YAlC(110) surface in Cmcm, orthorhombic, film 16.2 angstroms in thickness by rMS-RPBEl -> average DOS within approximately ±0.2 eV of the Fermi level 0.379 states/eV per atom
CeSb in Fm-3m by PBEsol+SOC -> average DOS within approximately ±0.2 eV of the Fermi level 4.656 states/eV per atom, maximum local spin moment 0.636 Bohr magnetons, maximum absolute site-resolved orbital moment m_orb 0.731 Bohr magnetons [lab value: ordered moment = 2 μB (magnetically ordered phases, for Ce, quoted from earlier experiments)]
In2Si2O7 in C2/m, monoclinic, germanium-for-indium substitution (Ge_In), substitution level 1/6 by PBEsol -> calculated maximum gap around the Fermi energy 2.019 eV, calculated energy gap between occupied and unoccupied states 0.000 eV
V3Cr5(110) surface in P4/mmm, tetragonal, film 6.1 angstroms in thickness by PBEsol -> surface energy 3.46 J/m²
Ca2BiSbO6 in R-3, rhombohedral by PBEsol -> cell length a 5.863 angstrom, c lattice constant 14.15 angstrom
ScHfCu in I4mm, tetragonal by PET-MAD-S 1.6 (machine-learned potential) -> K0 84 GPa
Sc3Cu2Ga3 in Cmcm, orthorhombic, tin-for-gallium substitution (Sn_Ga) (10-fold site), substitution level 1/18 by BEEF-vdW -> average DOS within approximately ±0.4 eV of the Fermi level 0.692 states/eV per atom
Ta3Ru4Al in R-3m, rhombohedral by PBEsol -> average DOS within approximately ±0.4 eV of the Fermi level 0.772 states/eV per atom
cubic Laves phase NbCr2 by HSE06 -> average DOS within approximately ±0.4 eV of the Fermi level 0.673 states/eV per atom
CaZn2Si2 in I4/mmm, (100) surface, 8.3 Å film by PBEsol -> surface energy 0.96 J/m²
ScMoO2(11-20) surface in R-3m, rhombohedral, film 6.0 angstroms in thickness by vdW-DF-cx -> ionization potential 1.84 eV
In2Ga2BAs5 in Cm, monoclinic, nitrogen-for-arsenic substitution (N_As) (site 2 of 5), substitution level 1/15 by HSE06 -> energy of substitution 1.16 eV
Ag2GeSbS4 in Pmn2_1, orthorhombic by PET-OMAD-S (machine-learned potential) -> min. optical phonon freq. at Γ (imag. as negative) 36.06 cm^-1
Zr2Pt2GaSb in I-42d, (110) surface, 8.8 Å film by r²SCAN -> surface energy 1.82 J/m²
Ti4TaV3C4 in R3m, rhombohedral, neutral carbon vacancy defect (Va_C) (next to 3 Ti and 3 V), 24-atom simulation cell by HSE06 (remark: doubtful: the average over energy may be far from the value at the Fermi level itself, and can even change the other way) -> average DOS within approximately ±0.4 eV of the Fermi level 0.529 states/eV per atom
WMoS2Te2 in P2/m, monoclinic by HSE06+D3 -> mean layer spacing 6.670 angstrom